compound & space group & system & experiment & theory & remark & result \\
\hline
ilmenite-type LiNbO$_3$ & - & - & highest zone-centre phonon = 738 cm⁻¹ (powder, Raman scattering) & DFT-PBEsol & without LO-TO splitting & maximum zone-center phonon frequency (no LO-TO splitting) 774 cm⁻¹ \\
SSbZn & Pmn2$_1$, No. 31 & - & - & DFT-PBEsol & - & formation energy -0.25 eV per atom \\
ordered Mg$_{0.5}$Zn$_{1.5}$Pt & P6/mmm, No. 191 & - & - & DFT-PBEsol & without LO-TO splitting & maximum zone-center phonon frequency (no LO-TO splitting) 292 cm⁻¹ \\
TaVIr2O8 & Immm & +1% biaxial strain in the (001) plane & - & DFT-PBEsol & - & magnetic moment 0.07 μ_B/atom \\